Calculations on Al₃InSe₄ (P6₃mc) with r2SCAN+D3(BJ) (remark: without LO-TO splitting) yield a top optical phonon of 457 cm-1. Calculations on WTa₂CO₂ (Amm2) with OFR2 yield a density of states within about 0.2 eV of the Fermi level of 0.519 states/eV per atom. Calculations on 2H-SiC (P6₃mc) (+1.6% strain along the [11̄00] axis, no transverse cell relaxation) with HSE06 hybrid DFT yield a calculated smallest direct gap of 4.970 eV. Experiment gives unstrained SiC (cubic, F-43m) a smallest direct gap of 6.0 eV (300 K). Calculations on Al₃B₂As₅ (R3m) (under biaxial strain of -1.2% in the (101̄0) plane) with r2SCANh yield a calculated band gap of 1.2 eV. Calculations on Ta2Mo2CN (P-3m1) with GGA-PBEsol yield an energy of formation of -0.5 eV/atom. With HISS, we obtain for Ga₂Na₂TeSe₃ (C2) a calculated band gap of 3.2 eV. Calculations on Bi₃SbTe₄S₂ (Pm) with r2SCAN+D3(BJ) yield a density of 7.002 g/cm³, a mean distance to the nearest neighbour of 2.960 Å, a lattice constant a of 7.337 Å, a lattice constant b of 4.227 Å, a lattice constant c of 10.41 Å and a β of the conventional cell of 103.6 °. With rev-vdW-DF2, we obtain for TeAsBr (P3m1) a hole mass (harmonic mean over directions) of 0.586 m_e, a shear modulus (Hill average) of 17.67 GPa, a Young's modulus (Hill average) of 44.05 GPa, an elastic constant C11 of 72.56 GPa and an elastic constant C12 of 18.28 GPa. Calculations on WTaSi₂ (Amm2) with GGA-PBEsol yield a density of states within about 0.2 eV of the Fermi level of 0.562 states/eV per atom, a mean Fermi velocity of 3.564 10⁵ m/s, a shear modulus (Hill average) of 93.29 GPa, a Young's modulus (Hill average) of 245.0 GPa, a Drude plasma energy (mean over directions) of 3.988 eV and a resistivity times mean free path, ρλ (mean over directions) of 13.64 10⁻¹⁶ Ω m². With PET-OMat-S (machine-learned potential), we obtain for WNi₄ (I4/m) a lowest optical phonon at the zone centre (negative if imaginary) of 169.4 cm⁻¹. Calculations on NbZrHf₂N₄ (P4mm) with v2-sregTM yield a density of states within about 0.2 eV of the Fermi level of 0.350 states/eV per atom. Calculations on BiNi₄In₄Sb₃ (P4̄3m) with HSE03 yield a volume of 20 Å³/atom. Calculations on Mg3ZnS2SeTe (Pm) with GGA-PBEsol yield a bulk modulus of 52 GPa. Calculations on Al₃CoTa₂ (R3̄m) (external pressure of 7.5 GPa) with r2SCAN+rVV10 yield a volume of 14 Å³/atom. Calculations on HgSnSrO₂Cl₂ (Cm) with mBEEF yield a calculated band gap of 2.7 eV. Calculations on YBaB₂O₆ (R3̄) with HISS yield a volume of 14 Å³/atom. With r2SCAN+D3(BJ)-ATM, we obtain for SnTiLi₄O₆ (C2/m) an energy of formation of -2.5 eV/atom. Calculations on Ru₂YGeSi (I4mm) (under biaxial strain of +2% in the (001) plane) with HSE12+SOC yield a calculated band gap of 0.0 eV. With MACE-MPA-0 (machine-learned potential), we obtain for Pd₂CoCr (P4/mmm) an energy of formation of 0.1 eV/atom. Calculations on TlScK₂I₆ (R3) with GGA-PBEsol yield a volume of 43 Å³/atom. Calculations on TiMoTe4 (P-6m2) with rVV10 yield an energy of formation of -0.3 eV/atom. Calculations on HfRuCoAl (F-43m) with RPA@PBEsol (remark: doubtful: it includes the strain energy of another functional's geometry) yield an energy of formation of -0.7 eV/atom. Calculations on Al₃GaSb₄ (P3m1) with DD-PBE0 yield a calculated smallest direct gap of 0.915 eV. Calculations on InNaS₂ (C2) with r2SCAN meta-GGA yield an energy of formation of -1.1 eV/atom. Calculations on MoV (P4/nmm) with MACE-MPA-0 (machine-learned potential) yield a lowest optical phonon at the zone centre (negative if imaginary) of 157.1 cm⁻¹. Calculations on ilmenite NbNaO₃ with r2SCAN meta-GGA yield a static permittivity of 14. Experiment gives NbNaO3 (perovskite, Pbcm) a static permittivity of 350. Calculations on CaBa (Fd3̄m) (constrained to the BaSr lattice) with r2SCAN meta-GGA (remark: doubtful: two programs disagree under PBEsol) yield an electron-phonon coupling constant λ of 0.181. With MACE-MPA-0 (machine-learned potential), we obtain for ScNa₂O₆Cl (R3̄) an elastic constant C44 of 62.95 GPa, a Poisson's ratio (Hill average) of 0.281, a longitudinal speed of sound in a polycrystal of 7.472 km/s, a transverse speed of sound in a polycrystal of 4.127 km/s and an elastic Debye temperature of 614.5 K. Calculations on In₂ScN₃ (P3̄m1) with r2SCAN meta-GGA yield a lattice constant a of 3.275 Å, a lattice constant c of 7.924 Å, a density of 7.143 g/cm³, a mean distance to the nearest neighbour of 2.295 Å, a shortest distance from N to its first shell of neighbours of 2.265 Å and a longest distance from N to its first shell of neighbours of 2.330 Å. With rSCAN, we obtain for w-BN a volume of 6 Å³/atom. As measured, BN (F-43m) has a volume of 5.91 Å³/atom (diffraction). With TASK, we obtain for TiSnO₃ (P2₁/m) a hole mass (harmonic mean over directions) of 1.303 m_e. Calculations on FeBiO₃ (R3̄c) with r2SCAN meta-GGA yield a density of 8.630 g/cm³, a mean distance to the nearest neighbour of 2.078 Å, a lattice constant a of 5.602 Å, a lattice constant c of 13.29 Å and a mean distance from Bi to its 9 nearest neighbours of 2.628 Å. Measurements on FeBiO3 (R3c) find a density of 8.31 g/cm³ (polycrystal, pycnometer).